Calculated properties

Crystal & Symmetry & Case & Theory & Remark & Result & measured \\
\hline
Cu₄SnSiO₈ & I-4 & - & LDA+U & - & magnetic moment per atom 0.29 Bohr magnetons per atom & - \\
ThZn2 & P6/mmm & +1.2% shear strain between [1-100] and [11-20] & DFT (r2SCAN) & doubtful & average Fermi velocity 3.422 10⁵ m/s & - \\
Ca₂Ni₆P₅ & I4/mmm & under 2 GPa & DFT-PBEsol & - & volume change -1.330 % & - \\
ilmenite-type MnNiO₃ & - & biaxial ε∥ = +1.6%, (0001) plane & DFT (r2SCAN) & doubtful: the k-points may have missed a band edge, or a crossing of bands & theoretical VBM–CBM gap 1.50 eV & MnNiO3 (rhombohedral, R-3): band gap 2.2 eV (nanostructure, UV-visible absorption) \\
PbSn₂Se₃ & P-3m1 & - & DFT-PBE & - & formation energy per atom -0.48 eV per atom & - \\
Mo₃ReS₈ & Pmm2 & - & optB88-vdW & doubtful: it includes the strain energy of another functional's geometry & formation energy per atom -0.96 eV per atom & - \\
RbAgIn2Br8 & P-1 & - & DFT (r2SCAN) & doubtful & mh* (harmonic average over directions) 1.769 m_e & - \\
VS₂ & Pa-3 & biaxial ε∥ = +1%, (001) plane & DFT-PBEsol & - & density 3.946 g/cc; mean nearest-neighbour distance 2.380 angstrom; shortest bond length from S to its first coordination sphere 2.380 angstrom; maximum first-shell bond length around sulfur 2.664 angstrom; lattice strain Δd/d0 of the (001) planes -0.649 % & - \\
Sr₃HfMoO₇ & I4mm & - & WC & - & near-Fermi-level density of states (DOS, window half-width ≈ 0.4 eV) 0.263 states/eV per atom & - \\
t-HfO₂ & - & - & GW (G0W0 from PBE) & - & theoretical minimum direct band gap 6.253 eV & HfO2 (phase not stated): smallest direct gap 5.9 eV \\
cubic perovskite KNbO₃ & - & biaxial ε∥ = -2%, (001) plane & DFT-PBEsol & - & mean atomic volume 12.3 Å³ per atom & unstrained KNbO3 (P4mm): volume 12.98 Å³/atom (diffraction) \\
Pt₂Pd₂GeSi₃ & Pm & +2% biaxial strain parallel to (001), zero out-of-plane strain & DFT-PBEsol & - & near-Fermi-level density of states (DOS, window half-width ≈ 0.2 eV) 0.247 states/eV per atom; strain energy per atom 13.20 meV atom⁻¹; half-trace of the in-plane stress tensor (compression negative) 6.790 GPa & - \\
PtO₂ & - & ultrathin sheet, -0.8% in-plane biaxial strain & DFT-PBEsol & - & conduction band minimum below the vacuum level 5.18 eV & - \\
Ag₅PS₄Cl₂ & Amm2 & - & DFT (r2SCAN) & - & me* 0.26 m_e & - \\
NiAuMg2 & P4/mmm & +0.5% biaxial strain in the (110) plane & DFT-PBE & - & near-Fermi-level density of states (DOS, window half-width ≈ 0.2 eV) 0.463 states/eV per atom; average Fermi velocity 6.727 10⁵ m/s; strain energy per atom 0.182 meV atom⁻¹; half-trace of the in-plane stress tensor (compression negative) 0.237 GPa & - \\
Ba₂TiRuO₆ & Fm-3m & - & SevenNet-0 (machine-learned potential) & - & compression modulus 151 GPa & - \\
HfZr3O8 & P-42m & -3% biaxial strain in the (110) plane & hybrid DFT (HSE06) & - & theoretical minimum direct band gap 5.753 eV & - \\
ordered Hf₀.₄Zr₀.₆N & I4/mmm & - & DFT-PBE & - & mean atomic volume 11.9 Å³ per atom & - \\
CoPd₂NiGe₄ & Pm & - & DFT-PBE & - & mean atomic volume 15.3 Å³ per atom & - \\
BiSbTe3 & R3m & - & PBE+D3 & doubtful: it includes the strain energy of another functional's geometry & formation energy per atom -0.18 eV per atom & - \\
Ni2InSb & Pmn21 & +1.5% uniaxial strain along [010] & DFT-PBE & - & maximum first-shell bond length around nickel 2.996 angstrom & - \\
ordered PbS₀.₂₅Se₀.₇₅ & P4/mmm & - & PET-OMAD-S (machine-learned potential) & - & mean atomic volume 27.8 Å³ per atom & - \\
CsCuCl3 & P63/mmc & at 1 GPa & DFT-PBE & - & unit-cell edge length a 7.176 angstrom; c 5.959 angstrom; density 3.785 g/cc; mean nearest-neighbour distance 2.675 angstrom & CsCuCl3 (α, hexagonal perovskite, P63/mmc) at ambient pressure: a = 7.245, c = 6.15 Å (466 K) \\
cubic Li3Bi & Fm-3m & +2.4% biaxial strain in the (001) plane & DFT-PBEsol & - & density 5.093 g/cc; mean nearest-neighbour distance 2.899 angstrom; shortest bond length from Li to its first coordination sphere 2.899 angstrom; maximum first-shell bond length around lithium 2.899 angstrom; lattice strain Δd/d0 of the (001) planes -2.585 % & unstrained Li3Bi (cubic, Fm-3m): density 5.03 g/cm³ (X-ray) \\